DFT results

Compound & Symmetry & System & expt. & Method & Result \\
\hline
B3 Re1 U1 & P6_3/mmc & - & a = 5.083, c = 5.095 Å (diffraction) & r2SCAN & lattice parameter a 5.061 Å; cell length c 5.097 Å; mass per unit volume 13.41 g/cm³; average distance from each atom to its closest neighbor 2.011 Å; shortest U nearest-neighbour distance 2.573 Å; largest U–ligand distance in the first coordination shell 2.736 Å \\
Cu2 Ge1 O6 Sn1 & Pmm2 & (001) plane strained biaxially by -0.5% & - & r2SCAN+D3(BJ) & lattice parameter a 3.061 Å; unit-cell parameter b 7.739 Å; cell length c 4.979 Å; mass per unit volume 5.833 g/cm³; average distance from each atom to its closest neighbor 1.880 Å; shortest Sn nearest-neighbour distance 1.954 Å \\
In2 S1 Sn1 & I-42d & (001) plane strained biaxially by +4.5% & - & r2SCAN & lattice parameter a 6.515 Å; cell length c 12.12 Å; mass per unit volume 4.914 g/cm³; average distance from each atom to its closest neighbor 2.727 Å; shortest Sn nearest-neighbour distance 2.818 Å; largest Sn–ligand distance in the first coordination shell 2.818 Å \\
rutile MgF2 & P42/mnm & -2% biaxial strain in the (001) plane & unstrained MgF2 (rutile, P42/mnm): a = 4.623, c = 3.052 Å (single crystal, 298 K, single-crystal X-ray diffraction); unstrained MgF2 (sellaite, P42/mnm): density 3.18 g/cm³ & r2SCAN & lattice parameter a 4.513 Å; cell length c 3.076 Å; mass per unit volume 3.303 g/cm³; average distance from each atom to its closest neighbor 1.937 Å; shortest Mg nearest-neighbour distance 1.937 Å; largest Mg–ligand distance in the first coordination shell 1.985 Å \\